La2Ni2In (P4/mbm): theory against experiment

### Band gap
| source | value | notes |
|---|---|---|
| WC | 0.00 eV | calculated |
| LAK | 0.00 eV | calculated |
| optB88-vdW | 0.00 eV | calculated |
| vdW-DF | 0.00 eV | calculated |
| PBE | 0.00 eV | calculated |
| r2SCAN+rVV10 | 0.00 eV | calculated |
| SCAN | 0.00 eV | calculated |
| PBEsol | 0.00 eV | calculated |
| r2SCAN | 0.00 eV | calculated |
| LDA | 0.00 eV | calculated |
| expt. | 0 eV | a metal, no gap |

### Superconducting temperature
| source | value | notes |
|---|---|---|
| r2SCAN, by Allen and Dynes formula | 2.9 K | calculated |
| r2SCAN | 2.6 K | calculated |
| r2SCAN, by McMillan's formula | 2.8 K | calculated |
| expt. | 0.89 K | on a single crystal |

### Lattice constant c
| source | value | notes |
|---|---|---|
| PBE | 3.882 Å | calculated |
| PBEsol | 3.824 Å | calculated |
| r2SCAN | 3.868 Å | calculated |
| expt. | 3.891 Å | tetragonal Mo2FeB2 type, single crystal, powder XRD |

### Electron-phonon coupling
| source | value | notes |
|---|---|---|
| r2SCAN | 0.71 | calculated |
| expt. | 0.46 | single crystal, by McMillan's formula, McMillan equation |

### Resistivity at 300 K
| source | value | notes |
|---|---|---|
| r2SCAN | 67 μΩ cm | calculated |
| expt. | 63 μΩ cm | tetragonal Mo2FeB2 type, single crystal, along c, 300 K, electrical transport |

### Lattice constant a
| source | value | notes |
|---|---|---|
| PBEsol | 7.508 Å | calculated |
| PBE | 7.669 Å | calculated |
| r2SCAN | 7.627 Å | calculated |
| expt. | 7.645 Å | tetragonal Mo2FeB2 type, single crystal, powder XRD |